Simulation summary

1. Ca2Ta2O7 (space group Fd-3m), interstitial Na: r²SCAN, against HSE06's band edges donor ionization energy ΔED from the conduction band edge 0.35 eV, distance of the deepest charge transition level from the closer band edge 0.35 eV
2. W3I7 (space group C2/c, No. 15): DFT-r2SCAN shear modulus 5 GPa, Young's modulus 12 GPa
3. Ti2WRh9 (space group R3m), neutral W vacancy: DFT-r2SCAN vacancy formation energy of the most electronegative element 3.32 eV, vacancy-induced change in total magnetic moment 0.00 μB
4. Ba3Sc2O5Te (space group P4/mmm, No. 123): DFT-r2SCAN mass per unit volume 5.62 g/cc, decomposition energy ΔEd (compound minus competing phases) -6 meV/atom, cohesion energy 6.00 eV/atom
5. V3Mn3Si2 (space group R32, No. 155), without spin polarization: DFT-r2SCAN computed VBM–CBM gap 0.00 eV
6. Ba6ZrO8 (space group Fm-3m, No. 225), (100) slab: r²SCAN+rVV10 (remark: from the mean of two faces 0.6 eV apart) semi-local DFT electron affinity (EA) 0.87 eV, depth of the valence band maximum below the vacuum level in semilocal DFT 3.75 eV
7. YScO2 (space group R-3m, No. 166): DFT-PBEsol shear modulus 56 GPa, Young's modulus 145 GPa
8. MnSnI4 (space group P2/c, No. 13): r²SCAN+rVV10 exfoliation energy (E_exf) 12.4 meV Å⁻², E_exf (no vdW term) 2.05 meV Å⁻²
9. Zr2IrGa8 (space group P4/mmm, No. 123), (113) slab: RPBE adsorption energy of intact N2 (RPBE) -0.35 eV
10. Ba7B4S13 (space group C2/c): r²SCAN+rVV10 shear modulus 21 GPa, Young's modulus 54 GPa
11. YNiAl5 (space group P4/mmm, No. 123), (112) slab, slab: large: RPBE RPBE adsorption energy of H -0.28 eV
12. Zr2Co2In (space group P4/mbm, No. 127), (201) slab: DFT-r2SCAN specific surface energy 1.76 J/m2
13. Sc2Ge (space group Pnma, No. 62): DFT-r2SCAN computed VBM–CBM gap 0.00 eV
14. RbCu3Te2 (space group C2/m): r²SCAN+rVV10 elongation of the Wulff polyhedron 1.14, particle flatness (Wulff model) 1.07, surface area fraction of the dominant form on the equilibrium crystal shape 26 %, Wulff-shape surface energy Σγ_hkl A_hkl/ΣA_hkl 0.43 J/m2, 5 nm particle formation energy -0.308 eV/atom, equilibrium morphology sphericity 0.937
15. BaCu4As2 (space group R-3m), (11-26) surface: DFT-r2SCAN work function Φ 3.50 eV
16. VAs (space group Fm-3m, No. 225), without spin polarization: DFT-r2SCAN formation energy from the elements -0.20 eV/atom
17. rock-salt LaBi: r²SCAN+rVV10 bulk modulus B 53 GPa; vs experimental value: bulk modulus 52 GPa (rock salt (B1), powder, high-pressure synchrotron XRD)
18. HfZr2Rh3 (space group Immm), (110) surface: r²SCAN+rVV10 specific surface energy 2.22 J/m2
19. EuZnGe (space group P63/mmc, No. 194), (0001) slab: r²SCAN+rVV10 specific surface energy 1.25 J/m2
20. AgAlSi3O8 (space group P-1, No. 2): DFT-r2SCAN bulk modulus B 79 GPa
21. Y5GeTe4 (space group I4/m, No. 87): r²SCAN+rVV10 mass per unit volume 6.03 g/cc, decomposition energy ΔEd (compound minus competing phases) 13 meV/atom, cohesion energy 5.12 eV/atom, DOS at the Fermi level 0.46 per eV per atom
22. Sr4PdBi8 (space group Pmm2, No. 25): r²SCAN+rVV10 formation energy from the elements -0.69 eV/atom
23. MgHg2Cd2Te5 (space group I-4m2, No. 119), point defect K_i: r²SCAN+rVV10 (remark: may include the filling of a band) insertion voltage V_ins (one K atom added) 0.58 V
24. PtIn12V3O28 (space group P1, No. 1): DFT-r2SCAN net magnetic moment μ 0.00 μB per atom